According to HSE06 hybrid DFT, Ga3P2As (I-4m2) (on the lattice of Al3P2As) has a calculated E_g of 2.2 eV.
According to SevenNet-l3i5 (machine-learned potential), OTi6 (No. 162) has a volume of 15 Å³/atom. Experiment gives it a volume of 15.43 Å³/atom (diffraction).
At the r2SCAN0 level, K2O2Pd (No. 36) shows a calculated E_g of 4.4 eV.
According to HSE06 hybrid DFT, Al4As4CdO4Zn3 (No. 1) has an average distance from Cd to its 3 nearest neighbors of 2.338 Å.